Computed values

Q: What does HSE06@PBE give for the SnSiO₄ (010) surface [Cmmm, #65] (9.8 Å film)?
A: The theoretical VBM–CBM gap is 2.88 eV.

Experiment gives Si3N4 (amorphous) a band gap of 5.0 eV (298 K).
Task: estimate the HSE06@PBE result for β-trisilicon tetranitride.
Answer: theoretical VBM–CBM gap 5.72 eV

When MoSe2 (R3m) is measured, the optical gap is 1.54 eV (nanostructure, 1 layer, photoluminescence).
Q: What does TPSS give for an ultrathin sheet of 3R-molybdenum(IV) selenide [R3m, #160] (1 layer)?
A: The theoretical VBM–CBM gap is 1.57 eV.

When Ga0.2In0.8Sb (alloy, F-43m) is measured, the band gap is 0.23 eV (polycrystal, 300 K, electrical and optical).
Task: estimate the PW91 result for In₄GaSb₅ [Imm2, #44].
Answer: theoretical VBM–CBM gap 0.00 eV